Within DFT-PBE, Al3Ga2YN6 (P3m1, trigonal) (+2% biaxial strain in the (11-20) plane) is found to have a volume of 12.5 Å³/atom.
Within DFT-PBEsol, high-temperature V3O5 (C2/c, monoclinic) (-2% biaxial strain in the (001) plane) is found to have a magnetization M of 0.57 μ_B/atom.
Experimentally, Al4SiO8 (mullite, Pbam) at ambient pressure has a band gap of 7.7 eV (single crystal, 2:1-mullite). Al4SiO8 (C2/m, monoclinic) (at 1.5 GPa) was studied in DFT-PBEsol, where its calculated bandgap energy equals 4.63 eV.
Within DFT-PBEsol, PtCoCuAl (P4mm) (remark: doubtful: it includes the strain energy of another functional's geometry) is found to have a formation energy of -0.23 eV per atom.
Cr3MoSr4O12 (P4/mmm, tetragonal) was studied in DFT-r2SCAN, where its magnetization M equals 0.11 μ_B/atom.
Within HSE03, CaMnAsBi (I4/mmm, tetragonal) (+1.5% biaxial strain in the (001) plane) is found to have a largest local spin magnetic moment μ_spin of 4.147 μ_B.
hcp Cu (P63/mmc, hexagonal) (started as P-3m1) was studied in DFT-PBE, where its average DOS within approximately ±0.2 eV of the Fermi level equals 0.334 states/eV per atom, its ⟨v_F⟩ equals 9.582 10⁵ m/s and its energy with respect to the hexagonal close-packed structure equals 0.00 meV atom⁻¹.
Within PBE+D3(BJ), In2SeS (Pm, monoclinic) (Pm order with 61% unlike pairs) is found to have a formation energy of -0.53 eV per atom.
Within DFT (LDA), MoAl (R-3m) is found to have an average DOS within approximately ±0.2 eV of the Fermi level of 0.625 states/eV per atom and a ⟨v_F⟩ of 6.091 10⁵ m/s.
Within DFT-PBE, PdNi2 (Immm) (spins alternating (110) planes) (remark: doubtful) is found to have an average DOS within approximately ±0.4 eV of the Fermi level of 1.964 states/eV per atom.
Within DFT-PBEsol, YB6 (Pm-3m, cubic) is found to have an average DOS within approximately ±0.2 eV of the Fermi level of 0.125 states/eV per atom.
Within PET-OMat-S (machine-learned potential), beta-Sc3LaB4O12 (-2% uniaxial strain along [1-100]) is found to have an E_strain of 1.967 meV atom⁻¹ and a stress along the uniaxial loading direction (positive for tension) of -2.894 GPa.
InAlP2 (P-4m2) (+0.8% uniaxial strain along [001]) was studied in DFT-PBEsol, where its static ε_r equals 12.1.
Within PET-OMat-S (machine-learned potential), VMoAs2 (P3m1) is found to have a polycrystalline shear modulus in the Voigt-Reuss-Hill approximation of 95.84 GPa, a VRH-averaged elastic modulus E of 238.1 GPa, a stiffness matrix element C11 of 221.1 GPa, a stiffness matrix element C12 of 75.90 GPa, a stiffness matrix element C13 of 132.7 GPa and a stiffness matrix element C33 of 317.2 GPa.
Within DFT-r2SCAN, ZrTi3Si3Ge (Pm) (+0.75% biaxial strain in the (010) plane) is found to have an average DOS within approximately ±0.2 eV of the Fermi level of 0.279 states/eV per atom.
Ni2Co2GeSi3 (Pm, monoclinic) (-1% uniaxial strain along [001]) was studied in DFT-PBEsol, where its longest Si bond length in the first coordination shell equals 2.676 Å and its average transverse strain equals 0.380 %.
L12 Tl3La (Pm-3m, cubic) was studied in DFT-PBE, where its volume equals 29.4 Å³/atom.
Co5IrMoTa (Amm2, orthorhombic) (+3% biaxial strain in the (001) plane, other dimensions held) was studied in DFT-PBE, where its magnetization M equals 0.30 μ_B/atom.
Ge2Fe2O5 (P-3m1, trigonal) was studied in rev-vdW-DF2, where its average DOS within approximately ±0.2 eV of the Fermi level equals 0.634 states/eV per atom, its spin polarization around the Fermi energy equals -36.02 % and its largest local spin magnetic moment μ_spin equals 3.134 μ_B.
Experiment gives unstrained SrS (Fm-3m) a static permittivity of 9.4. SrS (Fm-3m, cubic) (on the lattice of SrSe) was studied in PBE+D3, where its static ε_r equals 15.5.
Within PBEsol+SOC, GeBiSbTe4 (I-4m2, tetragonal) (remark: doubtful: it includes the strain energy of another functional's geometry) is found to have a formation energy of -0.01 eV per atom.
Within LDA (VWN), GaLiBr4 (Cmmm, orthorhombic) (on the lattice of LiAlBr4) is found to have a hole eff. mass (directional harmonic avg.) of 1.010 mₑ.
Within HSE06@PBE, Pt3Cs2S2Se2 (Fmm2, orthorhombic) (+1% biaxial strain in the (001) plane) is found to have a calculated bandgap energy of 2.44 eV.
Experiment gives unstrained AgCl (Fm-3m) a volume of 21.33 Å³/atom (diffraction). rock-salt AgCl (+1.5% biaxial strain in the (110) plane) was studied in RPBE, where its volume equals 24.3 Å³/atom.
Within LDA+U, ScPb2SbO6 (Amm2, orthorhombic) is found to have a volume of 13.1 Å³/atom.
ZrHfN2 (P4/nmm, tetragonal) (+2% biaxial strain in the (001) plane) was studied in SCAN, where its average DOS within approximately ±0.2 eV of the Fermi level equals 0.307 states/eV per atom.
1T-PtSe2 was studied in optB88-vdW (remark: doubtful: it relaxed to a cell whose proportions differ from the given one's by over 8%), where its lowest zone-centre optic mode frequency (negative when imaginary) equals 162.2 cm^-1.
Ni9Pt2Mn (P4/mmm, tetragonal) was studied in WC, where its magnetization M equals 0.81 μ_B/atom.
BiKO2 (R-3m, rhombohedral) was studied in SevenNet-0 (machine-learned potential), where its lowest zone-centre optic mode frequency (negative when imaginary) equals -40.83 cm^-1.
Ni3FeAg2O8 (R-3m, rhombohedral) was studied in DFT (LDA), where its calculated bandgap energy equals 0.00 eV.
Ti4MoN5 (C2/m) (-2% biaxial strain in the (001) plane) was studied in DFT-PBEsol, where its average DOS within approximately ±0.2 eV of the Fermi level equals 0.363 states/eV per atom, its E_strain equals 15.02 meV atom⁻¹ and its average in-plane normal stress (+ tensile, − compressive) equals -13.15 GPa.
Within DFT-PBEsol, VTiC2 (R-3m, rhombohedral) is found to have an average DOS within approximately ±0.2 eV of the Fermi level of 0.421 states/eV per atom and a ⟨v_F⟩ of 4.046 10⁵ m/s.